DFT results

LaHfIr$_2$Zn (space group I$\bar{4}$m2) by r2SCAN => cell volume per atom 20.3 Å³ per atom
Rb3Li2HgF9 (space group P-3m1) by r2SCAN => cell volume per atom 15.2 Å³ per atom
Y$_3$CoGa$_5$ (space group P$\bar{6}$2m) by r2SCAN => cell volume per atom 19.1 Å³ per atom
CuAgAu2 (space group Pmm2) by r2SCAN => cell volume per atom 16.1 Å³ per atom
Li$_2$Cd$_3$(SeO$_3$)$_4$ (space group P$\bar{1}$) by r2SCAN => cell volume per atom 14.8 Å³ per atom [measured: volume 14.68 Å³/atom (298 K, diffraction)]
BaLaAgTe$_2$S (space group Cmcm) by r2SCAN+rVV10 => cell volume per atom 30.8 Å³ per atom
Sc$_3$Al$_2$B$_2$ (space group Cmmm) by r2SCAN => cell volume per atom 15.1 Å³ per atom
Mg3TiTa3N8 (space group R-3m) by r2SCAN => cell volume per atom 10.9 Å³ per atom
Y$_4$AlSe$_2$S (space group P2/m) by r2SCAN => cell volume per atom 24.2 Å³ per atom
Ba$_2$Au$_4$Ga$_3$Al (space group P$\bar{4}$m2) by r2SCAN => cell volume per atom 22.8 Å³ per atom
Rb3TaBr2F6 (space group C2/m) by r2SCAN => cell volume per atom 28.8 Å³ per atom
Rb$_2$CmBr$_6$ (space group P$\bar{3}$m1) by r2SCAN+rVV10 => cell volume per atom 34.2 Å³ per atom
Nb$_2$InB (space group P6$_3$/mmc) by r2SCAN => cell volume per atom 16.5 Å³ per atom
Rb$_3$BiPu$_2$Te$_6$ (space group C2/m) by r2SCAN+rVV10 => cell volume per atom 38.6 Å³ per atom
LaPtZn2Si (space group Imm2) by r2SCAN => cell volume per atom 18.8 Å³ per atom
Y$_2$Ta$_4$Al$_3$C$_3$ (space group C2/c) by r2SCAN => cell volume per atom 16.0 Å³ per atom
Pd2Cu8Zn (space group P-1) by r2SCAN => cell volume per atom 12.3 Å³ per atom
KCoI$_3$ (space group P6$_3$/mmc) by r2SCAN+U+rVV10 => cell volume per atom 36.0 Å³ per atom
Sc6As3PS2 (space group C2/m) by r2SCAN => cell volume per atom 19.3 Å³ per atom
Tl$_2$BiNpO$_8$ (space group Cmmm) by r2SCAN => cell volume per atom 14.7 Å³ per atom
Ni$_2$Pd$_2$SnSi (space group P4mm) by r2SCAN => cell volume per atom 14.2 Å³ per atom
C$_{11}$H$_9$CeN$_2$O$_7$ (space group P$\bar{1}$) by r2SCAN+rVV10 => cell volume per atom 10.5 Å³ per atom
Y$_3$Ru$_2$Zn$_9$ (space group Immm) by r2SCAN => cell volume per atom 17.3 Å³ per atom
Zr$_3$NiAs$_2$ (space group Pnma) by r2SCAN => cell volume per atom 18.0 Å³ per atom